Computed values

HSE gives AgRhS2 (R-3m) a volume per atom of 19.3 Å3/atom.
PET-OMat-S (machine-learned potential) predicts that NaAuF6 (R-3m) (at 1.5 GPa) has a volume per atom of 13.8 Å3/atom.
r²SCAN predicts that wolframite-type ScNbO4 (P2/c) (+1% biaxial strain in the (001) plane) has a calculated band gap of 3.98 eV. Experiment gives unstrained ScNbO4 (monoclinic wolframite-type, P2/c) a band gap of 4.8 eV (powder, UV-vis diffuse reflectance).
r²SCAN gives ZnMoO4 (zinc molybdate) (I41/a) (at a pressure of 8 GPa) a volume per atom of 10.3 Å3/atom. In experiments on ZnMoO4 (P-1) at ambient pressure, the volume is 14.27 Å³/atom (diffraction).